Simulation summary

formula, symmetry, theory, remark, result, lab value
KPbF5, C2/c, HSE, -, calculated Eg (direct) 5.13 eV, -
BaHI, P4/nmm, HSE, -, calculated Eg (direct) 3.65 eV; calculated fundamental gap including spin–orbit effects 3.53 eV; theoretical density 5.02 g/cm3; energy relative to competing phases -40 meV atom⁻¹, "density = 4.8 g/cm³ (PbClF type, 298 K)"
alpha-V2O5, Pmmn, HSE, -, calculated Eg (direct) 3.63 eV, "smallest direct gap = 2.3 eV (powder, diffuse reflectance)"
Mg4ZnSe5, R3m, r2SCAN+rVV10, -, calculated Eg (direct) 2.53 eV, -
MgGa2Te4, P-3m1, HSE06+D3, -, calculated Eg (direct) 0.80 eV; calculated fundamental gap including spin–orbit effects 0.51 eV; theoretical density 5.49 g/cm3; energy relative to competing phases 22 meV atom⁻¹, -
HoAlO3, Pnma, HSE, 4f levels left out, calculated Eg (direct) 7.69 eV, -
ordered ZnSe0.5S0.5, P-4m2, HSE, -, calculated Eg (direct) 2.68 eV; calculated fundamental gap including spin–orbit effects 2.58 eV; theoretical density 4.67 g/cm3; energy relative to competing phases 11 meV atom⁻¹, -
CdZnGe2As4, I-4, HSE, -, calculated Eg (direct) 0.79 eV; calculated fundamental gap including spin–orbit effects 0.70 eV, -
CsTmSiS4, P212121, HSE, 4f levels left out, calculated Eg (direct) 4.09 eV; calculated fundamental gap including spin–orbit effects 4.03 eV, -
galenobismutite (PbBi2S4), -, HSE, -, calculated Eg (direct) 1.64 eV; calculated fundamental gap including spin–orbit effects 1.07 eV, -
Gd2Mo4O15, P-1, HSE, -, calculated Eg (direct) 3.84 eV, -
LiBeP, P4/nmm, HSE, -, calculated Eg (direct) 2.23 eV, -
CaO3, Aea2, HSE, -, calculated Eg (direct) 4.66 eV, -
layered perovskite K2MgF4, -, HSE, -, calculated Eg (direct) 9.10 eV, -
olivine-type NaErGeO4, -, HSE, 4f levels left out, calculated Eg (direct) 5.65 eV; calculated fundamental gap including spin–orbit effects 5.52 eV, -
Sr2SiSe4, P2_1/c, HSE, -, calculated Eg (direct) 3.25 eV, -
Ba3Ga3SbSi2O14, P321, HSE, -, calculated Eg (direct) 5.46 eV; calculated fundamental gap including spin–orbit effects 5.36 eV, -
Ba5Ga6O14, Cmc2_1, HSE, -, calculated Eg (direct) 4.64 eV; calculated fundamental gap including spin–orbit effects 4.55 eV, -
Ga3VO7, R3m, HSE, -, calculated Eg (direct) 5.02 eV, -
Cs2Zn3S4, Ibam, HSE, -, calculated Eg (direct) 3.98 eV, -
Bi4Mn3ScO12, C2, HSE, -, calculated Eg (direct) 2.37 eV, -
Sr2TeF2, P-3m1, HSE, -, calculated Eg (direct) 2.63 eV, -
BiSbTe2S, R3m, HSE, -, calculated Eg (direct) 0.64 eV; calculated fundamental gap including spin–orbit effects 0.00 eV, -
Mg2NCl, R-3m, HSE, -, calculated Eg (direct) 3.71 eV, -
Ba2MgAsP, Cmc21, HSE, -, calculated Eg (direct) 1.79 eV; calculated fundamental gap including spin–orbit effects 1.58 eV, -
Rb2TeCl4, I4/mmm, HSE, -, calculated Eg (direct) 3.19 eV, -
Cd2Sn2SbP3, C2, r2SCAN+rVV10, -, calculated Eg (direct) 0.46 eV, -
chalcopyrite ZnSiAs2, I-42d, HSE, -, calculated Eg (direct) 1.77 eV, "smallest direct gap = 2.12 eV (chalcopyrite, 300 K, A transition, pseudodirect material)"
CaCrO4, I41/amd, HSE, -, calculated Eg (direct) 3.68 eV, -
As2Te2S, R-3m, HSE, -, calculated Eg (direct) 1.07 eV; calculated fundamental gap including spin–orbit effects 0.82 eV, -
pyrochlore Bi2Sn2O7, -, HSE, -, calculated Eg (direct) 4.23 eV, -
Cu2ZnSnSeS3, Cm, HSE, -, calculated Eg (direct) 1.00 eV; calculated fundamental gap including spin–orbit effects 0.99 eV, -